How well do first-principles methods describe enstatite (MgSiO3)?

Transverse speed of sound
- calculated, r²SCAN: 4.96 km/s
- expt.: 4.99 km/s (orthopyroxene, polycrystal)
- expt.: 4.9 km/s (Brillouin scattering)
- expt.: 4.98 km/s (orthoenstatite, 298 K, Voigt-Reuss-Hill average)
- expt.: 4.85 km/s (polycrystal, acoustic measurement)

Density
- calculated, GGA-PBEsol: 3.189 g/cm³
- calculated, r²SCAN: 3.21 g/cm³
- expt.: 3.21 g/cm³ (enstatite, theoretical density)
- expt.: 3.19 g/cm³ (enstatite, initial density before shock)

Longitudinal speed of sound
- calculated, r²SCAN: 8.18 km/s
- expt.: 8.11 km/s (Brillouin scattering)
- expt.: 8.237 km/s (orthoenstatite, polycrystal, extrapolated to zero pressure from 20-40 kbar)

Highest zone-center phonon (calculated without LO-TO splitting)
- calculated, r²SCAN: 1151 cm⁻¹
- calculated, GGA-PBEsol: 1121 cm⁻¹
- expt.: 1152 cm⁻¹ (60 K, polarised infrared reflectance)

Electronic dielectric constant
- calculated, r²SCAN: 2.73
- calculated, HSE: 2.69
- calculated, r²SCAN shifted to the HSE06 gap: 2.64
- calculated, SOGGA: 2.907
- calculated, GGA-PBEsol: 2.922
- expt.: 2.76 (along a, 60 K, polarised infrared reflectance)

Bulk modulus
- calculated, r²SCAN: 109 GPa
- expt.: 104 GPa (enstatite, adiabatic)
- expt.: 108 GPa (enstatite, 298 K, adiabatic)